With HSE06, we obtain for CaWO4 (space group I4_1/a) a theoretical E_gap of 5.8 eV.
Calculations on FeBe3 (space group I4/mmm) with r2SCAN yield a formation energy per atom of -0.1 eV/atom.
With PBEsol, we obtain for Pb2Th5O12 (space group C2/m) a volume per atom of 16 Å^3/atom.
Calculations on zircon ScVO4 with r2SCAN+U yield a volume per atom of 12 Å^3/atom. In experiments on it, the volume is 11.72 Å³/atom (diffraction).